Computed values

AgBiS2 [R-3m], +3.6% uniaxial strain along [11-20] / DFT-PBEsol / cell volume per atom: 21.4 Å³ per atom [experiment: unstrained AgBiS2 (P-3m1): volume 22.79 Å³/atom (diffraction)]
beta-tetraphosphorus pentasulfide, uniaxially strained by +0.75% along [001] / rev-vdW-DF2 / strain energy Es: 0.057 meV per atom / uniaxial stress σ (positive in tension): 0.145 GPa
MnFePtPd9 [P3m1] / MACE-MPA-0 (machine-learned potential) / bulk modulus K: 161 GPa
WPt3 [I4/mmm] / DFT-PBE / density of states N(E) averaged over approximately EF ± 0.2 eV: 0.714 states/eV per atom / ⟨vF⟩: 4.098 10⁵ m/s
face-centered cubic platinum / GFN1-xTB (tight binding) / cell volume per atom: 17.3 Å³ per atom [experiment: volume 15.08 Å³/atom (diffraction)]
Hf2TiTaO8 [P2] / DFT-r2SCAN / maximum atom-resolved spin moment: 0.837 μ_B
NbSiC2 [Pm] / DFT-PBEsol / cell volume per atom: 11.8 Å³ per atom
InSbSe2Te [R3m] / DFT (LDA) / single-crystal elastic constant C44: 10.92 GPa
B2AlAsSb2 [P3m1] / PET-OMat-S (machine-learned potential) / cell volume per atom: 20.2 Å³ per atom
copper antimony ditelluride [R3m] / DFT-PBE / ΔEf: 0.08 eV/atom
Fe5Ni3 [C2], uniaxially strained by -3% along [010] / PET-OMat-S (machine-learned potential) / strain energy Es: 4.498 meV per atom / uniaxial stress σ (positive in tension): -4.185 GPa
diaspore (HAlO2) [Pnma] / SevenNet-0 (machine-learned potential) / bulk modulus K: 157 GPa [experiment: bulk modulus 145.3 GPa (ultrasonics by Haussühl)]
YSc2N3 [I4/mmm], +1.6% biaxial strain in the (001) plane / LAK / strain energy Es: 7.446 meV per atom / average in-plane normal stress (+ tensile, − compressive): 5.815 GPa
AlInO3 [P63/mmc], on the lattice of ScInO3 / DFT (LDA) (remark: without LO-TO splitting) / top zone-centre optical mode: 613 1/cm
Ta2Nb2CrN5 [C2/m] / SevenNet-l3i5 (machine-learned potential) / lowest zone-center optical phonon frequency (negative if imaginary): 35.93 1/cm
KPb2O6I [Fm-3m] / HSE06@PBE / calculated band gap: 3.74 eV
CrVO4-type iron orthovanadate, +2.25% [001]/[010] shear strain / PET-OMat-S (machine-learned potential) (remark: not the ground state) / strain energy Es: 1.086 meV per atom / shear stress: 1.274 GPa
SrAl2TiO6 [P4/mmm] / DFT (LDA) / calculated lowest direct bandgap: 0.834 eV
B1 argentous fluoride / PET-OMAD-S (machine-learned potential) (remark: without LO-TO splitting) / top zone-centre optical mode: 200 1/cm [experiment: zone-centre TO phonon 176 cm⁻¹ (low temperature)]
ordered GeS0.5Se0.5, isolated sheet, uniaxially strained in-plane by +2%, normal to a shortest lattice vector, remaining dimensions unchanged / DFT-PBEsol / ionization potential (IP): 4.54 eV
AuIn2Sn2 [Aea2], +4.5% (001) biaxial strain, out-of-plane dimension fixed / RPBE (remark: doubtful) / density of states N(E) averaged over approximately EF ± 0.2 eV: 0.485 states/eV per atom
ordered Hg0.25Cd0.75S0.5Te0.5 [P3m1] / PET-OMat-S (machine-learned potential) / ΔEf: -0.39 eV/atom
Mo3WS8 [Pmm2], +1.6% biaxial strain in the (010) plane, other dimensions held / PBE+D3(BJ) (remark: doubtful) / electron band mass: 0.64 mₑ
α-mercury diiodide / r²SCAN+D4 / electron band mass: 0.21 mₑ [experiment: HgI2 (phase not stated): electron mass 0.36 m_e (in the basal plane, polaron mass, at 5 K or lower, cyclotron resonance)]